Simulation summary

Q: What does DFT (r2SCAN) give for PtCuAl4 [No. 123]?
A: The ΔEf is -0.59 eV per atom.

Q: What does r2SCAN+rVV10 give for PbGe2I6 [No. 166]?
A: The net magnetization is 0.00 μ_B/atom.

Q: What does DFT (r2SCAN) give for ErNi2Ge2 [No. 139]?
A: The density is 9.15 g/cc, the signed distance to the hull of all other phases (positive above) is -38 meV/atom and the Fermi-level density of states is 0.60 per eV per atom.

Task: estimate the r2SCAN+rVV10 result for LiBaP [P63/mmc].
Answer: bulk modulus B0 43 GPa

Q: What does the study of a defect (r2SCAN, against HSE06's band edges) give for interstitial Al (Al_i) in bixbyite indium sesquioxide [No. 206]?
A: The E_f(defect) at EF = (EV + EC)/2 for the most favorable chemical potentials is -0.80 eV and the energy to form the interstitial from its elemental reservoir at a mid-gap Fermi level is -4.48 eV.

Q: What does RPBE give for the MoAl2 (111) surface [No. 70] (slab: large)?
A: The RPBE ΔE_ads(*C) is 1.23 eV, the RPBE ΔE_ads(*O) is -1.33 eV and the RPBE adsorption energy difference E_ads(C) − E_ads(O) is 2.56 eV.

Task: estimate the r2SCANh result for ordered Hg0.5Cd0.5Te [No. 115].
Answer: net magnetization 0.00 μ_B/atom

Q: What does r2SCAN+rVV10 give for LaC2BrO6 [No. 15]?
A: The volume is 14.4 Å³/atom.

Q: What does DFT (r2SCAN) give for the Zr4Sn2CN (101) surface [No. 51]?
A: The γ_surf is 1.58 J m-2.

Task: estimate the r2SCAN+rVV10 result for CaZn2P2 [No. 164].
Answer: ΔEf -0.84 eV per atom

Task: estimate the hybrid DFT (HSE06) result for ordered Cd0.2Zn0.8S [No. 160].
Answer: calculated electronic band gap 2.75 eV
Experiment gives Cd0.2Zn0.8S (alloy, F-43m) a band gap of 3.25 eV (film, 190 nm, optical absorption).

Q: What does a hydrogen-like model (on r2SCAN's band mass) give for interstitial Cu (Cu_i) in Be2Si2AsP3 [No. 5] (remark: a hydrogen-like estimate)?
A: The depth of the donor charge transition level from the CBM is 0.05 eV and the deepest defect transition level, from the nearer of the VBM and CBM is 0.05 eV.

Q: What does r2SCAN+rVV10 give for Ba2WO5 [No. 62]?
A: The bulk modulus B0 is 98 GPa.

Q: What does the study of doping limits (r2SCAN, against HSE06's band edges) give for CaSmAlO4 [No. 107]?
A: The EC − EF at the n-type doping limit is 0.54 eV and the EF − EV at the p-type doping limit is 1.46 eV.

Task: estimate the BEEF-vdW, on RPBE's structures result for the FeSi-type manganese monosilicide (100) surface.
Answer: ΔE_ads of H* (DFT, BEEF-vdW) -0.11 eV, BEEF-vdW adsorption energy of CH3 0.32 eV and difference in adsorption energies (H minus CH3) at the BEEF-vdW level -0.43 eV

Task: estimate the hybrid DFT (HSE06) result for PbMgF4 [No. 36].
Answer: calculated Eg (direct) 6.49 eV

Task: estimate the DFT (r2SCAN) result for Co5Os11 [P4/mmm] (remark: the magnetic order is undecided).
Answer: net magnetization 0.00 μ_B/atom

Task: estimate the the study of a defect (r2SCAN, along one configuration coordinate) result for Ru on Cu's site in Cu2ZnGeTeS3 [Cm].
Answer: full width at half height of the defect luminescence band at 300 K 0.24 eV and Huang–Rhys parameter S of the defect center 8.5

Task: estimate the DFT (r2SCAN) result for FeSbSe [No. 14].
Answer: net magnetization 0.00 μ_B/atom

Task: estimate the r2SCAN+rVV10 result for CuCrP2Te6 [No. 5].
Answer: density 5.65 g/cc, signed distance to the hull of all other phases (positive above) 103 meV/atom and cohesive energy (E_coh) 3.07 eV per atom

Q: What does DFT (r2SCAN) give for MgTi3N [No. 221] (no spin)?
A: The density is 4.14 g/cc, the cohesive energy (E_coh) is 4.89 eV per atom and the Fermi-level density of states is 0.589 per eV per atom.

Q: What does DFT (r2SCAN) give for V5Ge3C [P63/mcm]?
A: The bulk modulus B0 is 139 GPa.

Task: estimate the the study of a defect (r2SCAN, against HSE06's band edges) result for interstitial Al (Al_i) in orthorhombic zirconium(IV) nitride.
Answer: E_f(defect) at EF = (EV + EC)/2 for the most favorable chemical potentials 2.27 eV and energy to form the interstitial from its elemental reservoir at a mid-gap Fermi level -0.20 eV

Q: What does DFT (r2SCAN) give for CsMn4S8 [R-3m]?
A: The density is 2.92 g/cc, the signed distance to the hull of all other phases (positive above) is -24 meV/atom, the cohesive energy (E_coh) is 3.80 eV per atom and the Fermi-level density of states is 0.28 per eV per atom.